Within DFT-LDA, CsRbS in #129 is found to have a computed E_g (direct) of 1.622 eV.
ordered BaSe0.25Te0.75 in #47 (-0.8% biaxial strain in the (001) plane) was studied in r²SCANh, where its computed E_g (direct) equals 2.453 eV.
Within r²SCANh, chalcopyrite BeSiN2 in I-42d (+2% biaxial strain in the (110) plane, other dimensions held) is found to have a computed E_g (direct) of 4.932 eV.
GaRbPH in #186 (on the lattice of RbAlPH) was studied in HSE06 hybrid DFT, where its computed E_g (direct) equals 2.578 eV.
Experimentally, unstrained GaSb (zincblende, F-43m) has a band gap of 0.81 eV (4 K). Within r2SCAN meta-GGA, zinc-blende gallium antimonide in #216 (+4.5% shear strain between [110] and [001]) is found to have a computed E_g (direct) of 0.261 eV.
Within GW (G₀W₀@r²SCAN), Zn2BeMgO4 in #121 is found to have a computed E_g (direct) of 4.470 eV.
ordered AlP0.75As0.25 in #115 (+2% biaxial strain in the (001) plane, other dimensions held) was studied in DFT-LDA, where its computed E_g (direct) equals 1.378 eV.
Within B3PW91, LaBrI2 in #63 (-1.5% biaxial strain in the (010) plane) is found to have a computed E_g (direct) of 3.686 eV.
CsGeSe3 in #2 (on the lattice of CsSnSe3) was studied in r2SCAN meta-GGA, where its computed E_g (direct) equals 1.445 eV.
Within LAK, Ga2InAs3 in #36 is found to have a computed E_g (direct) of 0.952 eV.
Ga4ZnCdO8 in #160 (on the lattice of CdZnIn4O8) was studied in DFT-LDA, where its computed E_g (direct) equals 0.211 eV.
Mg2H2O3 in P-3m1 (-1% uniaxial strain along [11-20]) was studied in HSE06+D3, where its computed E_g (direct) equals 5.847 eV, its E_strain equals 0.663 meV per atom and its σ_uniaxial (tensile > 0) equals -2.094 GPa.
Within r²SCAN0, ordered In0.2Al0.8P in #82 is found to have a computed E_g (direct) of 3.668 eV.
In the lab, unstrained AgGaO2 (β, cristobalite structure, Pna21) shows a band gap of 2.18 eV. Within HSE06 hybrid DFT, alpha-AgGaO2 in R-3m (-1% uniaxial strain along [11-20]) is found to have a computed E_g (direct) of 3.423 eV, an E_strain of 0.820 meV per atom and a σ_uniaxial (tensile > 0) of -2.208 GPa.
Measurements on CuScS2 (P3m1) find a smallest direct gap of 2.3 eV (optical absorption). CuScS2 in #166 was studied in GGA-PBEsol, where its computed E_g (direct) equals 1.806 eV.
Within HSE06 hybrid DFT, GaNaRb2I4 in #10 is found to have a computed E_g (direct) of 3.891 eV.
HgBeGeTe4 in #82 was studied in GGA-PBEsol, where its computed E_g (direct) equals 0.405 eV.
Within PBE0, Zn2KBO3Cl2 in #155 (+0.75% biaxial strain in the (0001) plane) is found to have a computed E_g (direct) of 6.659 eV, an E_strain of 0.795 meV per atom and an average of the two in-plane principal stresses (tension taken as positive) of 0.814 GPa.
Within DD-PBE0, Sr4As2HBr in #166 is found to have a computed E_g (direct) of 2.600 eV.
Within DFT-LDA, ordered MoS1.25Se0.75 in #8 is found to have a computed E_g (direct) of 1.382 eV.
Within HSE06 hybrid DFT, PbNb2O6 (lead metaniobate) in #12 (+3% biaxial strain in the (001) plane, other dimensions held) is found to have a computed E_g (direct) of 4.306 eV, an E_strain of 21.19 meV per atom and an average of the two in-plane principal stresses (tension taken as positive) of 7.160 GPa.
Within GGA-PBEsol, Zn3Cd2STe4 in #160 is found to have a computed E_g (direct) of 0.150 eV.
Within HSE06 hybrid DFT, Pb3O4 (red lead) in #55 (-1.5% biaxial strain in the (100) plane) is found to have a computed E_g (direct) of 2.518 eV.
Within HISS+SOC, SnPb2MgTe4 in #12 is found to have a computed E_g (direct) of 0.549 eV.